{"compound": "Co₆NbW", "space_group": "P-6m2, no. 187", "system": "+1.2% biaxial strain in the (0001) plane", "method": "AM05", "computed bandgap energy [eV]": 0.00}
{"compound": "AlGa2N3", "space_group": "Cm", "method": "revPBE", "computed bandgap energy [eV]": 2.55, "measured": "AlGa2N3 (alloy, P63mc): band gap = 4.09 eV (film, photoluminescence peak)"}
{"compound": "PbGeP2", "space_group": "R3m", "system": "at 6 GPa", "method": "rev-vdW-DF2", "computed bandgap energy [eV]": 0.00}
{"compound": "AsBeLi", "space_group": "P4/nmm, no. 129", "system": "+1.5% biaxial strain in the (110) plane", "method": "HSE06@PBE", "computed bandgap energy [eV]": 1.69}
{"compound": "Mo₂NbW₃", "space_group": "Amm2, no. 38", "system": "+0.75% uniaxial strain along [010]", "method": "rSCAN", "computed bandgap energy [eV]": 0.00}
{"compound": "Hf2N2O", "space_group": "Cm", "method": "PBE0@PBE", "computed bandgap energy [eV]": 3.78}
{"compound": "CuInPd", "space_group": "P3m1, no. 156", "method": "PBEsol", "computed bandgap energy [eV]": 0.00}
{"compound": "ordered Sc₀.₇₅Al₀.₂₅N", "space_group": "P2/c, no. 13", "method": "r²SCAN", "computed bandgap energy [eV]": 0.73}